Calculated properties

- epsilon-FeSi-type NiSi: PBE length of lattice vector a 4.518 Å, density 6.249 g/cm^3, average nearest-neighbor distance ⟨dNN⟩ 2.365 Å, shortest distance between nickel and a neighbouring atom 2.365 Å; vs lab value: NiSi (orthorhombic, Pnma): density 5.92 g/cm³ (theoretical density)
- monoclinic In2GaP3 (Cm), -1% biaxial strain in the (001) plane: LDA length of lattice vector a 6.890 Å, unit-cell edge length b 11.94 Å, lattice constant c 7.000 Å, density 4.789 g/cm^3, average nearest-neighbor distance ⟨dNN⟩ 2.403 Å, distance from gallium to the closest atom in its first coordination shell 2.343 Å
- Na2Pb2Cl3I3 (P-4m2), at 1 GPa: PBE length of lattice vector a 5.675 Å, lattice constant c 12.56 Å, density 3.889 g/cm^3, average nearest-neighbor distance ⟨dNN⟩ 3.096 Å, distance from iodine to the closest atom in its first coordination shell 3.051 Å, distance from I to its farthest first-shell neighbor 4.013 Å
- anosovite-type Ta3N5: PBEsol length of lattice vector a 3.883 Å, unit-cell edge length b 10.22 Å, lattice constant c 10.24 Å, density 10.01 g/cm^3, average nearest-neighbor distance ⟨dNN⟩ 1.996 Å; vs lab value: a = 3.886, b = 10.212, c = 10.262 Å (diffraction, on the paper's own axes), density 9.85 g/cm³
- hexagonal WS3 (P6/mmm): PBEsol length of lattice vector a 9.028 Å, lattice constant c 4.636 Å, density 4.263 g/cm^3, average nearest-neighbor distance ⟨dNN⟩ 2.323 Å, distance from sulfur to the closest atom in its first coordination shell 2.318 Å, distance from S to its farthest first-shell neighbor 2.328 Å
- trigonal Al3Ta3C4 (P-3m1), at 5 GPa: PBEsol length of lattice vector a 3.090 Å, lattice constant c 14.74 Å, density 9.149 g/cm^3, average nearest-neighbor distance ⟨dNN⟩ 2.087 Å, mean first-shell distance at the Al site 2.076 Å
- tetragonal ordered Sn0.5Ge0.5 (I-4m2), +2.4% biaxial strain in the (001) plane: r2SCAN length of lattice vector a 4.431 Å, lattice constant c 18.10 Å, density 5.364 g/cm^3, average nearest-neighbor distance ⟨dNN⟩ 2.646 Å, distance from germanium to the closest atom in its first coordination shell 2.574 Å, distance from Ge to its farthest first-shell neighbor 2.676 Å
- orthorhombic AuCuSn8 (C222), +1% uniaxial strain along [100]: PBEsol length of lattice vector a 6.500 Å, unit-cell edge length b 11.54 Å, lattice constant c 6.438 Å, density 8.320 g/cm^3, average nearest-neighbor distance ⟨dNN⟩ 2.774 Å, distance from gold to the closest atom in its first coordination shell 2.855 Å